DFT results

Calculations on the (100) surface of Y5Si2As2 [Cmce] with DFT-r2SCAN yield a work function of 3.8 eV.

Calculations on the (001) surface of Ti2AuAl [P4/mmm] with DFT-r2SCAN yield a surface energy of 2.2 J/m².

With DFT-HSE06, we obtain for ordered CuBTe1.5Se0.5 [C2, No. 5] a calculated band gap of 1.8 eV.

With DFT-r2SCAN, we obtain for Ba1 O6 Sn1 Sr1 Zr1 [F-43m, No. 216] a bulk modulus of 165 GPa.

With DFT-r2SCAN, we obtain for τ-Sc2Ni21B6 a largest atomic moment of 0.42 μB, a magnetisation of 0.04 T, a size of the spin polarisation at Fermi level of 13 % and a lead of parallel spins over the best other order of 5 meV per magnetic atom.

Calculations on Bi8 Te3 (01-18) [R-3m, No. 166] with r²SCAN+rVV10 yield a surface energy of 0.5 J/m².

With r²SCAN+rVV10, we obtain for Cd1 Mg5 S6 [P31m, No. 157] a formation energy of -1.5 eV per atom.

With DFT-r2SCAN, we obtain for N1 Pb1 Zr2 [P63/mmc, No. 194] a shear modulus of 62 GPa and a Young's modulus of 162 GPa.

Calculations on a neutral missing gallium atom (v_{Ga}) in Ga2 P4 Sr3 [C2/c, No. 15] with DFT-r2SCAN yield a change of the net moment by a vacancy of 1 μB.

With DFT-r2SCAN, we obtain for Ti5P3 [Pnma] a formation energy of -1.2 eV per atom.

Calculations on a neutral missing magnesium atom (v_{Mg}) in Ag1 Ga1 Mg2 S4 [I-42m, No. 121] with DFT-r2SCAN yield a change of the net moment by a vacancy of 2 μB.

With DFT-r2SCAN, we obtain for Fe1 O6 Sr1 Te1 [C2, No. 5] a shear modulus of 46 GPa and a Young's modulus of 119 GPa.

With r²SCAN+rVV10, we obtain for As3 Bi4 S1 (011) [Pm, No. 6] a surface energy of 0.4 J/m².

With the study of a defect in HSE06 (with r²SCAN's lattice and size correction), we obtain for interstitial fluorine (F_{i}) in Ag6 O8 S1 Si1 [I41/amd, No. 141] a defect's acceptor level by HSE06, above the valence-band top of 0.11 eV and a defect's deepest level by HSE06, from the nearer band edge of 0.11 eV.

Calculations on Ba1 Bi2 Mg2 [P-3m1, No. 164] with DFT-HSE06 yield a calculated least direct gap of 1.12 eV.

With r²SCAN+rVV10, we obtain for Ag1 As1 F6 Se3 (021) [C2/m, No. 12] a surface energy of 0.3 J/m².

Calculations on O12 W2 Y5 [C2/m, No. 12] with DFT-r2SCAN (remark: the magnetic order is undecided) yield a magnetic moment of 0.0 μB per atom.

Calculations on the (201) surface of LaPdSn [Pnma] with r²SCAN+rVV10 yield a work function of 3.3 eV.

With DFT-r2SCAN, we obtain for a neutral missing nitrogen atom (v_{N}) in Hf3 N2 Ta1 [P21/m, No. 11] (at the N-rich extreme) a formation energy of 3.8 eV.

With a fit to the RPA's screening (on r²SCAN's bands), we obtain for ZnAlPSe [R3m] an inverse range of the screening of 1.22 Å⁻¹.

With the study of a defect in HSE06 (with r²SCAN+rVV10's lattice and size correction), we obtain for nitrogen at the tin position (N_{Sn}) in O3 Sn2 [R-3, No. 148] a defect's donor level by HSE06, below the conduction-band bottom of 2.92 eV.

With DFT-r2SCAN, we obtain for interstitial B in Ni5Ge2 [P63cm] (remark: with the framework broken) a binding energy of one added B atom of -0.42 eV.

In experiments on CaMnO3 (Pnma), the formation enthalpy is -1238 kJ/mol (powder). With DFT-HSE06, we obtain for perovskite CaMnO3 [Pnma, No. 62] a formation energy of -2.3 eV per atom.

In experiments on Ga2 Te5 (I4/m), the smallest direct gap is 1.36 eV (film, optical absorption corrected for scattering). With DFT-HSE06, we obtain for Ga2 Te5 [I4/m, No. 87] a calculated band gap of 1.6 eV.

Calculations on YPdAg [Cmcm] (no spin) with DFT-r2SCAN yield a density of 8.07 g/cm³, a cohesive energy of 4.32 eV/atom and a states at Fermi level of 0.525 per eV per atom.

Calculations on Ag1 Ga2 Sc3 (01-13) [P-3m1, No. 164] with DFT-r2SCAN yield a work function of 3.8 eV.

Calculations on In2 Pt3 (0001) [P63/mmc, No. 194] (sites: 2) with RPA, on RPBE's structures yield an adsorption energy of CO in the RPA of -0.85 eV.

Calculations on interstitial aluminum (Al_{i}) in Co1 Ni7 Si8 [P-1, No. 2] with DFT-r2SCAN yield a change of the cell's net moment with one Al atom added of 0.00 μB.

With r²SCANh, we obtain for Ca16 Ge15 O48 Sb1 [P-1, No. 2] a volume of 10 Å³ per atom.

Calculations on Al1 B8 Hf3 [P6/mmm, No. 191] with DFT (LDA) yield a formation energy of -0.8 eV per atom.

Calculations on BaAgInSn2 [I-4m2] with r²SCAN+rVV10 yield a formation energy of -0.5 eV per atom.

With DFT-r2SCAN, we obtain for Al1 C1 Hf1 Ta1 [P-6m2, No. 187] a volume of 15 Å³ per atom.